DFT results

crystal, symmetry, case, method, calculated lowest direct band-gap energy E_dir [eV], expt.
gray selenium, -, -, GW (G0W0@HSE06), 2.080, smallest direct gap 1.95 eV (at an unstated temperature)
WZ indium phosphide, -, -2.4% biaxial strain in the (11-20) plane, LMBJ, 1.693, "InP (P63mc): band gap 1.42 eV (nanostructure, 300 K, photoluminescence)"
BiK2CsF6, R3, at 6 GPa, evGW@r²SCAN, 8.737, -
InNa3P2, Ibam, -2% biaxial strain in the (001) plane, HSE06, 1.577, "unstrained InNa3P2 (P21/c): band gap 1.37 eV (powder, UV-Vis reflectance)"
GaB3N3P, R3m, -, HSE06, 2.167, -
ScLaF6, Fm-3m, -, HSE06, 9.308, -
ZnSiN2 (zinc silicon nitride), R3m, at 15 GPa, HSE06+D3(BJ), 2.467, -
GaCuMgSe3, Cm, -, GW (G0W0@HSE06), 1.501, -